{"formula": "MoNb", "sg": "Fd-3m", "case": "in the TaNb lattice", "xc": "r²SCAN", "remark": "doubtful", "average vF [10⁵ m/s]": 6.330}
{"formula": "Sc2Te3", "sg": "R-3c", "xc": "r²SCAN", "average volume per atom [Å3/atom]": 30.5, "observed": "Sc2Te3 (Fddd): volume 29.41 Å³/atom (298 K, diffraction)"}
{"formula": "Sc3Pt2Ga", "sg": "P4/mmm", "xc": "GGA-PBEsol", "lowest zone-center optical phonon frequency (negative if imaginary) [cm-1]": 68.38}
{"formula": "ScGe", "sg": "Cmcm", "xc": "HSE", "remark": "without LO-TO splitting", "highest phonon wavenumber at q = 0 (without LO–TO splitting) [cm-1]": 271}
{"formula": "ZnPbP2", "sg": "I-42d", "case": "+3% biaxial strain in the (001) plane", "xc": "vdW-DF2", "lowest zone-center optical phonon frequency (negative if imaginary) [cm-1]": 57.49}
{"formula": "Mg3Ir2ZnSi2", "sg": "P3m1", "xc": "MS-PBEl", "average volume per atom [Å3/atom]": 16.2}
{"formula": "kesterite Cu2ZnSnSe4", "sg": "I-4", "case": "-3% uniaxial strain along [001]", "xc": "GGA-PBEsol", "lowest zone-center optical phonon frequency (negative if imaginary) [cm-1]": 55.88, "directionally averaged lattice thermal conductivity κL at 300 K [W/m-K]": 7.126, "lattice thermal conductivity κ⊥ (normal to c) at 300 K [W/m-K]": 7.264, "lattice contribution to the c-axis thermal conductivity at 300 K [W/m-K]": 6.849, "average lattice thermal conductivity of the isotopically pure crystal at 300 K [W/m-K]": 7.219, "observed": "Cu2ZnSnSe4 (I-4): thermal conductivity 3.75 W/(m K) (at slightly above 300 K, on a pressed powder); unstrained Cu2ZnSnSe4 (I-4): thermal conductivity 3.3 W/(m K) (300 K)"}
{"formula": "NiCu2Zn", "sg": "P4/mmm", "xc": "GGA-PBEsol", "DOS near EF (about ±0.2 eV) [states/eV per atom]": 0.275, "average vF [10⁵ m/s]": 6.646, "direction-averaged Drude plasma frequency [eV]": 5.877, "basal-plane Drude plasma energy ħω_p [eV]": 6.498, "intraband plasma frequency ωp (E ∥ c) [eV]": 4.378, "ρ × λ (directional average) [10⁻¹⁶ Ω m²]": 11.32}
{"formula": "GaScO3", "sg": "R3c", "xc": "r²SCAN", "average volume per atom [Å3/atom]": 10.6}
{"formula": "CrB-type CaSi", "sg": "Cmcm", "case": "-3% strain applied along the [100] axis", "xc": "GGA-PBEsol", "resistivity ρ at 300 K [μΩ-cm]": 27.2, "observed": "unstrained CaSi (CrB type, Cmcm): resistivity 61.8 μΩ cm (300 K, four-point van der Pauw)"}
{"formula": "Al4AsSb3", "sg": "P3m1", "case": "+3% strain applied along the [0001] axis", "xc": "PBE0", "calculated direct band gap [eV]": 1.548}
{"formula": "Ga2PN", "sg": "Pmc2_1", "xc": "PET-MAD-S 1.6 (machine-learned potential)", "average volume per atom [Å3/atom]": 15.4}